First-principles data

(010) N2 O2 W1 Zr1 surface (Pc, #7), 10.2 Å film
functional: PBE
avg. NN distance rNN: 1.937 Å
distance between the top and bottom atomic planes of the slab: 9.838 Å
shortest interatomic contact: 1.777 Å

Ta1 W1 (Ama2, #40)
functional: r2SCAN
near-Fermi-level density of states (DOS, window half-width ≈ 0.4 eV): 0.822 states/eV per atom

SiS2-type beryllium bromide
functional: PBE+D3(BJ)
ω_max(Γ) of the simulation cell: 590.3 cm^-1

zinc-blende GaAs (F-43m), neutral H interstitial, 32-atom cell
functional: r2SCAN
total spin magnetic moment of the cell: 0.926 μ_B
maximum site-projected spin moment: 0.189 μ_B

MnCl3 (P3212), sheet, 1 layer
functional: PBE
remark: not the ground state
maximum site-projected spin moment: 3.606 μ_B

aluminum antimonide (AlSb), (110) facet, 4.4 Å film
functional: SCAN
E_vac − E_CBM: 3.78 eV
experiment: electron affinity 3.65 eV (single crystal, (110) face, photoelectric threshold minus gap)

ZrO2 (P42/nmc), (100) surface, 9.1 Å film
functional: PBE
theoretical energy gap: 2.88 eV
experiment: bulk ZrO2 (tetragonal, P42/nmc): band gap 5.8 eV

magnesium chromate (MgCrO4) (I4_1/amd, #141)
functional: PBEsol
V/N: 11.2 Å3/atom
experiment: MgCrO4 (Cmcm): volume 11.78 Å³/atom (diffraction)

Ni1 Pt1 Si2 (Pm, #6), point defect Vac_Pt[0] (site 3 of 3), 24-atom cell
functional: PBEsol
near-Fermi-level density of states (DOS, window half-width ≈ 0.4 eV): 0.306 states/eV per atom

Al1 As1 Ga1 Sb1 (Pm, #6)
functional: PBE
V/N: 26.9 Å3/atom

(010) ordered Hf0.5Zr0.5Si surface (Pmc2_1, #26), 15.9 Å film
functional: PW91
remark: doubtful: it includes the strain energy of another functional's geometry
surface energy γ: 2.24 J m-2

(11-20) ordered Sc0.75Al0.25N surface (R-3m, #166), 6.3 Å film
functional: SCAN
ionization energy: 3.86 eV

LiNbO2 (P63/mmc), (11-20) surface, 7.2 Å film
functional: r2SCAN
theoretical minimum direct energy gap: 0.521 eV

Al2 As4 Ga3 In1 N2 (Cm, #8)
functional: AM05
remark: doubtful: it includes the strain energy of another functional's geometry
formation energy: -0.38 eV/atom

TaNbC2 (C2/m), (100) surface, 9.0 Å film
functional: PBE
surface energy γ: 1.52 J m-2

ordered Mo0.5W0.5S2 (C2/m, #12)
functional: PET-MAD-S 1.6+D3(BJ) (machine-learned potential)
V/N: 17.9 Å3/atom